First-principles data

CdMg2O3 (space group Pmmm, #47) / r2SCANh / calculated electronic band gap: 2.61 eV
BaPd (space group P6_3/mmc, #194) / optB86b-vdW / calculated electronic band gap: 0.00 eV
As5In6P (space group C222, #21) / HSE06 / calculated electronic band gap: 0.52 eV
ZB gallium arsenide, applied [110]–[001] shear of +0.75% / HSE06 / calculated electronic band gap: 1.36 eV [experiment: unstrained GaAs (cubic, F-43m): band gap 1.4 eV (298 K)]
In3AlGaSb5 (space group Cm) / r2SCAN+D3(BJ)-ATM / calculated electronic band gap: 0.38 eV
ZnCd3S2Te2 (space group Cm) / r2SCAN+D3(BJ) / calculated electronic band gap: 0.99 eV
B2CrV (space group Amm2, #38), under 5 GPa / HSE06 / calculated electronic band gap: 0.00 eV
Al2BaNi2 (space group C2/m, #12), in the BaNi2Ga2 lattice / HSE06 / calculated electronic band gap: 0.00 eV
L12 CrPd3 (space group Pm-3m, #221) / HSE03 / calculated electronic band gap: 0.00 eV
dimolybdenum carbide (Mo2C) (space group P-31m, #162) / HSE12s / calculated electronic band gap: 0.00 eV [experiment: Mo2C (hexagonal, L'3 type, P63/mmc): band gap 0 eV (a metal, no gap)]
HgGaAsS (space group R3m) / LDA / calculated electronic band gap: 0.00 eV
Sr2SnO3Se (space group Ama2) / evGW0@r2SCAN / calculated electronic band gap: 4.21 eV
Ag2BaHfSSe3 (space group P1, #1) / HSE06 (remark: doubtful: the cells may differ in a second way, such as a distortion that only some of them made, so their differences needn't come from the stated change) / calculated electronic band gap: 1.91 eV
Cd2HgSe4Zn (space group Cm, #8) / LDA (remark: doubtful: the gap is so narrow that the bands may be crossed or inverted) / calculated electronic band gap: 0.09 eV
F4InLi (space group Cmmm, #65), in the LiGaF4 lattice / HSE06 / calculated electronic band gap: 7.00 eV
GaAlN2 (space group R-3m) / GLLB-SC / calculated electronic band gap: 4.31 eV
Ba2SrZn (space group P4mm) / PBEsol / calculated electronic band gap: 0.00 eV
AgGa2InLa (space group C2, #5) / r2SCAN / calculated electronic band gap: 0.00 eV
HfPtSSe3 (space group P3m1, #156), (0001) plane strained biaxially by +4.5% / HSE06+D3 / calculated electronic band gap: 0.89 eV
BCuHg2S4 (space group I-4, #82) / HSE06 / calculated electronic band gap: 1.32 eV
alpha-SnS (space group Pnma) / evGW0@r2SCAN (remark: doubtful: the result may owe much to the strain of another method's geometry) / calculated electronic band gap: 1.35 eV [experiment: band gap 1.16 eV (orthorhombic (GeS-type, Pnma), single crystal, 20 K, x-polarised optical absorption)]
MnTa3 (space group Cmmm, #65), in the W3Mn lattice / PBEsol / calculated electronic band gap: 0.00 eV
MoIrGe (space group F-43m), on the lattice of TiIrGe / HISS+SOC / calculated electronic band gap: 0.00 eV
cesium trifluoride (CsF3) (space group R-3m, #166) / DD-r2SCANH / calculated electronic band gap: 6.48 eV